First-principles data

compound	space group	case	measured	method	result
L12-ordered CoNi3	-	-	CoNi3 (alloy, Fm-3m): ordered moment 1.9 μB (for Co, neutron diffuse scattering)	PBEsol+SOC	density of states within about 0.4 eV of the Fermi level 1.416 states/eV per atom; largest spin moment on one atom 1.684 μB; largest orbital moment on one atom, in size 0.100 μB
ScZr2N3	C2/m	-	-	GGA-PBEsol	calculated band gap 0.0 eV
AuCoCu	P3m1, No. 156	+3% biaxial strain in (11-20), no Poisson relaxation	-	GGA-PBEsol	density of states within about 0.2 eV of the Fermi level 1.002 states/eV per atom; mean Fermi velocity 3.315 10⁵ m/s; spin polarisation near the Fermi level -68.72 %; largest spin moment on one atom 1.800 μB; energy relative to the unstrained cell 26.77 meV/atom; mean in-plane stress, positive in tension 9.793 GPa
Co3Si	Pm-3m, No. 221	ε_biax = +1.5% in the (111) plane	unstrained Co3Si (phase not stated): band gap 0 eV (metallic, no gap)	LDA (VWN)	calculated band gap 0.0 eV
Ca3MgO4	Cmmm, No. 65	+1.6% [001] uniaxial strain	-	GGA-PBEsol	volume 13 Å³/atom
MgPd2Al	Fm-3m	-	-	r²SCAN-L	volume 15 Å³/atom
CaCl4Na2	Cmmm, No. 65	-	-	LAK	formation energy -2.4 eV/atom
CuLa3Se7Sn	P6_3, No. 173	-1.5% [11-20] uniaxial strain	-	LDA	calculated smallest direct gap 1.206 eV
Br2CaI2Sr	P-1, No. 2	-	-	GGA-PBEsol	calculated smallest direct gap 3.446 eV
Mg2V2O7	P-1	-1% biaxial strain in the (010) plane	-	HSE06	calculated smallest direct gap 4.328 eV
Hg3MgS2Te2	R3m, No. 160	ε_biax = -2% in the (0001) plane	-	GGA-PBEsol	lowest optical phonon at the zone centre (negative if imaginary) 16.22 cm⁻¹
Br5CrLi2O	Cm, No. 8	-	-	GGA-PBEsol	volume 26 Å³/atom
Cl4SSe3Y4	Fmm2, No. 42	shear strain of +1.5% between the [100] and [001] directions	-	rVV10	lowest optical phonon at the zone centre (negative if imaginary) 58.78 cm⁻¹
Mg2Zn3Se4Te	R3m	-2.4% uniaxial strain along [1-100]	-	r²SCAN+D3(BJ)	volume 25 Å³/atom
Pt5Au	P4/mmm	at 15 GPa	-	GGA-PBEsol	volume 15 Å³/atom
AlCu2In3Y6	I4mm, No. 107	-	-	GGA-PBEsol	formation energy -0.4 eV/atom